Computed values

formula	space group	case	method	remark	result	measured
ScTaO4	I-4m2	-	DFT (LDA)	-	lowest Γ-point phonon frequency excluding acoustic modes (imaginary reported as negative) 118.8 cm⁻¹; ε∞ (isotropic average) 4.833; static refractive index n(0) averaged over directions 2.199; birefringence n∥ − n⊥ relative to the optic axis -0.085	-
1T-HfSe2	P-3m1	-1.5% biaxial strain in the (0001) plane	DFT (LDA)	without LO-TO splitting	highest-frequency Γ mode without LO–TO splitting 226 cm⁻¹	-
tetragonal ordered Hf0.5Zr0.5O2	I4_1/a	-	HSE06@PBE	-	theoretical band gap 6.3 eV	-
orthorhombic ZnGa2S4	Aem2	-	GLLB-SC	-	theoretical band gap 3.2 eV	-
orthorhombic PbSnOBr2	Immm	-	SevenNet-0 (machine-learned potential)	-	largest normal-mode wavenumber at the simulation cell's Brillouin-zone center 388.0 cm⁻¹	-
monoclinic Al3As2Sb	P2/m	-	PET-MAD-S 1.6 (machine-learned potential)	-	formation energy from the elements -0.1 eV per atom	-
LiBaScTeO6	F-43m	-	DFT-PBE	-	hole effective mass mh* harmonically averaged over directions 0.957 m_0	-
YInTe2Cl2	-	isolated sheet, +2.4% biaxial strain in its plane	DFT-HSE06	-	theoretical band gap 2.7 eV	-
SnSiGe2O8	C2/m	C2/m order with 33% unlike pairs	DFT-PBE	-	effective mass of electrons 0.23 m_0	-
monoclinic In3GaN3Sb	Pm	-	PET-OMAD-S (machine-learned potential)	-	lowest Γ-point phonon frequency excluding acoustic modes (imaginary reported as negative) 61.69 cm⁻¹	-
3R-WS2	R3m	-	PBE+D3(BJ)	-	B0 66 GPa	WS2 (P63/mmc): bulk modulus = 61 GPa
B1 ZrN	-	+1.5% biaxial strain in the (001) plane	DFT-PBEsol	-	volume per atom 12 Å³/atom	unstrained ZrN (Fm-3m): volume = 11.99 Å³/atom (diffraction)
cubic Pd3Al	Pm-3m	-	DFT-PBE	-	volume per atom 15 Å³/atom	-
orthorhombic ordered Zr0.25Ti0.75O2	Immm	+1% biaxial strain in the (001) plane	PET-OMat-S (machine-learned potential)	-	strain energy 3.904 meV per atom; mean in-plane stress (negative in compression) 5.426 GPa	-
monoclinic W3ZrSi5	Cm	-	DFT-r2SCAN	-	volume per atom 15 Å³/atom	-
tetragonal GdRuNiSi2	I-4m2	-	LDA (VWN)	-	net spin moment 1.4 μ_B/atom	-
triclinic HfTiZr2O8	P-1	-3% biaxial strain in the (001) plane	DFT-PBEsol	-	volume per atom 12 Å³/atom	-
hexagonal AlN	P-6m2	-	MACE-MPA-0 (machine-learned potential)	-	volume per atom 9 Å³/atom	AlN (P63mc): volume = 10.43 Å³/atom (diffraction)
As2Sb2Se3Te3	Cm	-	rev-vdW-DF2	-	theoretical band gap 0.2 eV	-
trigonal ScTlMo2O8	P-3m1	+1.2% uniaxial strain along [0001]	DFT-PBEsol	-	strain energy 0.085 meV per atom; uniaxial tensile stress (negative in compression) 0.365 GPa	-
BiSbSe3	-	isolated sheet	WC	without LO-TO splitting	highest-frequency Γ mode without LO–TO splitting 206 cm⁻¹	-
orthorhombic ordered W0.5Mo0.5O3	Imma	+1% biaxial strain in the (100) plane	AM05	-	theoretical band gap 0.1 eV	-
hexagonal Ga2AlN3	P6_3mc	+1.12% shear strain between [0001] and [11-20]	DFT-PBEsol	-	hole effective mass mh* harmonically averaged over directions 0.573 m_0; strain energy 0.415 meV per atom; shearing stress (τ) 1.073 GPa	-
monoclinic ordered In0.25Al0.75N	Pm	+4.5% biaxial strain in the (001) plane	DFT-PBE	-	hole effective mass mh* harmonically averaged over directions 3.673 m_0; strain energy 47.40 meV per atom; mean in-plane stress (negative in compression) 13.64 GPa	-
hexagonal SnO2	P6_222	-	DFT-PBE	-	lowest Γ-point phonon frequency excluding acoustic modes (imaginary reported as negative) -91.89 cm⁻¹	-
monoclinic ordered Ge0.25Si0.75O2	C2	-	LAK	-	effective mass of electrons 0.54 m_0	-
Fe2PbGeI2	-	isolated sheet, on the lattice of Al2PbGeI2	DFT-PBEsol	-	N(E) within ~0.2 eV of EF 0.948 states/eV per atom; spin polarization near EF -55.62 %; maximum spin magnetic moment on a single atom 2.725 μ_B	-
Bi2TeSe	P3m1	-	MACE-MPA-0+D3(BJ) (machine-learned potential)	-	lowest Γ-point phonon frequency excluding acoustic modes (imaginary reported as negative) 20.64 cm⁻¹	-
orthorhombic PbZrO3	Pnma	-	MACE-MPA-0 (machine-learned potential)	-	volume per atom 15 Å³/atom	PbZrO3 (Pbam): volume = 14.25 Å³/atom (300 K, diffraction)
tetragonal SrHfSb2Te2	P4mm	-1.5% biaxial strain in the (100) plane	DFT-PBEsol	-	volume per atom 27 Å³/atom	-
KLaTi2O6	I-42m	-	DFT-PBEsol	-	lowest Γ-point phonon frequency excluding acoustic modes (imaginary reported as negative) -45.88 cm⁻¹; ε∞ (isotropic average) 6.660; static refractive index n(0) averaged over directions 2.581	-
tetragonal ZnSnO2	P4mm	at 1 GPa	HSE06@PBE	-	theoretical band gap 1.9 eV	-